DFT results

Task: estimate the HISS+SOC result for HfNiCuIn [F-43m] (-3% biaxial strain in the (001) plane).
Answer: calculated Eg 0.00 eV

When NbSe2 (P63/mmc) is measured, the volume is 21.44 Å³/atom (diffraction).
Task: estimate the HSE06 result for niobium(IV) selenide [P63/mmc].
Answer: mean atomic volume 25.7 Å3/atom

Q: What does PET-OMAD-S (machine-learned potential) give for GaAlB3N5 [R3m] (at 5 GPa)?
A: The lowest optical phonon frequency at Γ (imaginary shown as negative) is 156.6 cm-1.

Task: estimate the PBEsol result for BaGeAs2O8 [C2/m] (-3% equibiaxial strain in (001), other strain components zero).
Answer: lowest optical phonon frequency at Γ (imaginary shown as negative) 70.40 cm-1, average high-frequency dielectric constant 3.446 and long-wavelength index of refraction (isotropic average) 1.856

As measured, CuInS2 (I-42d) has a formation enthalpy of -222 kJ/mol (give or take 0.034, from 902 to 1,110 K, by Knudsen-cell mass spectrometry).
Q: What does r2SCAN give for copper indium disulfide [Pmn21]?
A: The formation energy is -0.59 eV/atom.

Q: What does r²SCAN+SOC give for HfZrPtS6 [Cm] (remark: doubtful: it includes the strain energy of another functional's geometry)?
A: The formation energy is -1.31 eV/atom.

Task: estimate the PBEsol result for Sb3Se2 [R-3m] (-2.4% biaxial strain in the (0001) plane).
Answer: lowest optical phonon frequency at Γ (imaginary shown as negative) 42.30 cm-1

Q: What does PET-MAD-S 1.6 (machine-learned potential) give for SrPdSi [P63/mmc] (remark: without LO-TO splitting)?
A: The highest optical phonon frequency at Γ is 311 cm-1.

Q: What does HSE06 give for TiPdGe [P-62m] (uniaxial strain ∥ [11-20]: -0.5%)?
A: The calculated Eg is 0.00 eV.

Task: estimate the HSE06 result for BaRuIn3 [Pm-3m].
Answer: density of states within about 0.2 eV of the Fermi energy 0.538 states/eV per atom, GH 34.92 GPa, E_VRH 89.34 GPa, C11 174.3 GPa, C12 13.93 GPa and C44 18.47 GPa

Q: What does PBEsol+SOC give for YPdCdGe2 [I-4m2] (remark: doubtful: it includes the strain energy of another functional's geometry)?
A: The formation energy is -0.59 eV/atom.

Task: estimate the r²SCAN+D3(BJ)+SOC result for HgZn2SSe2 [P3m1].
Answer: formation energy -0.65 eV/atom

Task: estimate the PET-OMat-S+D3(BJ) (machine-learned potential) result for Te4AsP3Se2 [Cm] (remark: without LO-TO splitting).
Answer: highest optical phonon frequency at Γ 322 cm-1

Task: estimate the PBEsol result for Na2AuH5 [I4mm].
Answer: K0 21 GPa

Q: What does HSE06 give for Hg2Zn3S2Te3 [Imm2] (+2% uniaxial strain along [100])?
A: The calculated direct band gap is 0.806 eV, the strain energy Es is 2.019 meV atom⁻¹ and the σ (uniaxial, tension positive) is 1.168 GPa.

Q: What does LDA give for Rb2TeS2 [Cmc21] ((001) in-plane biaxial strain of +2%)?
A: The mean atomic volume is 30.1 Å3/atom.